We ran TM on Cl4Li2Mg (Cmmm, No. 65) and found that its direction-averaged hole mass mh (harmonic mean) is 1.353 mₑ. We ran LDA on GeIr (P6_3/mmc, No. 194) and found that its Debye temperature (elastic) is 311.5 K. When GeIr (orthorhombic MnP-type, Pnma) is measured, the Debye temperature is 158 K (ceramic, calorimetric, low-temperature specific heat fit below 6 K). When AgLaMg2 (F-43m, No. 216) is calculated with PBEsol (remark: doubtful), the orientationally averaged unscreened plasma frequency is 2.233 eV. When rhodium (Rh) (I4/mmm, No. 139) is calculated with r²SCAN, the average DOS within approximately ±0.2 eV of the Fermi level is 1.374 states/eV per atom and the Fermi-surface average of vF is 5.712 10⁵ m/s.